Calculated properties

GLLB-SC run on In₃GaSe₃S (P3m1) finished: reciprocal of the direction-averaged inverse hole effective mass = 0.240 m₀
DFT (PBEsol) run on WNbC (P3m1) finished: formation energy per atom = -0.36 eV/atom
MACE-MPA-0 (machine-learned potential) run on Hf₃SiGe₂O₁₂ (P2) finished: mean atomic volume = 19.3 Å3/atom
DFT (r2SCAN) run on α-PbO2-type tin dioxide, -2.25% uniaxial deformation along [100] (remark: without LO-TO splitting) finished: highest Γ-point phonon frequency = 749 1/cm; vs lab value: unstrained SnO2 (rutile, P42/mnm): highest zone-centre phonon = 782 cm⁻¹ (single crystal, B2g, Raman active)
WC run on BaCrSb2 (I4/mmm), at 6 GPa finished: density of electronic states g(E) within roughly 0.2 eV on either side of the Fermi level = 0.654 states/eV per atom, maximum local spin moment = 3.247 μB
PET-OMat-S (machine-learned potential) run on Pb₄SSe₂Te (R3m), +1% biaxial strain parallel to (0001), zero out-of-plane strain finished: energy relative to the unstrained structure = 1.802 meV atom⁻¹, average in-plane normal stress (+ tensile, − compressive) = 0.933 GPa
PET-MAD-S 1.6 (machine-learned potential) run on D03 Mg₃La finished: mean atomic volume = 26.1 Å3/atom; vs lab value: volume = 26.29 Å³/atom (diffraction)
Stillinger-Weber (force field) run on β-gallium nitride, +1.5% uniaxial deformation along [111] finished: softest optical mode frequency at q = 0 (negative if unstable) = 859.8 1/cm